When RuCo2Ni2Si10 [R-3m] is calculated with SevenNet-l3i5 (machine-learned potential), the average volume per atom is 13.4 Å³ per atom.

We ran HSE06 on c-ZrO2 (at 12 GPa) and found that its computed Eg^dir is 5.697 eV. Experiment gives ZrO2 (monoclinic, P21/c) at ambient pressure a smallest direct gap of 5.3 eV (electron energy loss spectroscopy).

When C15 ScIr2 [Fd-3m] is calculated with PBEsol, the mean density of states in a window of roughly ±0.2 eV centred on EF is 0.644 states/eV per atom.

We ran PBEsol on Ga5P3As2 [#160] and found that its reciprocal of the direction-averaged inverse hole effective mass is 0.155 mₑ.

When θ-TaN [#187] is calculated with r²SCAN+rVV10, the ΔEf is -1.43 eV atom⁻¹. As measured, TaN (hexagonal) has a formation enthalpy of -251 kJ/mol, or -1.3 eV/atom (298 K).

We ran MACE-MPA-0 (machine-learned potential) on β-Si3N4 [P63/m] (+2.25% biaxial strain in the (11-20) plane) and found that its strain energy per atom is 15.06 meV atom⁻¹ and its direction-averaged in-plane stress σip (positive for tension) is 9.824 GPa.

When In4Al2P3Sb3 [#8] (+2.4% uniaxial strain along [100]) is calculated with r2SCAN, the unit-cell edge length a is 16.23 Å, the b lattice parameter is 4.263 Å, the c lattice constant is 10.25 Å, the density is 4.733 g/cm3, the average nearest-neighbour interatomic distance is 2.580 Å and the minimum first-shell distance around P is 2.476 Å.

We ran PBEsol on a nanosheet of GeBiSbTe4 (+1% biaxial strain in its plane) and found that its computed Eg^dir is 0.530 eV.

When cubic SrSnO3 (+1% uniaxial strain along [111]) is calculated with PBE0@PBE, the computed bandgap energy is 3.28 eV. In the lab, unstrained SrSnO3 (orthorhombic, Pnma) shows an optical gap of 3.88 eV (powder, UV-Vis reflectance).

When ZnIn2SnO6 [R-3] is calculated with SevenNet-l3i5 (machine-learned potential), the modulus of rigidity (Hill average) is 51.45 GPa, the E_VRH is 135.4 GPa, the C11 is 227.5 GPa, the C12 is 113.9 GPa, the C13 is 67.44 GPa and the C33 is 172.9 GPa.

We ran vdW-DF-C09 on Ge5C3 [#215] and found that its computed bandgap energy is 0.00 eV.

When YSc3AlInP6 [#25] is calculated with SevenNet-l3i5 (machine-learned potential) (remark: without LO-TO splitting), the highest optical phonon frequency at Γ is 327 1/cm.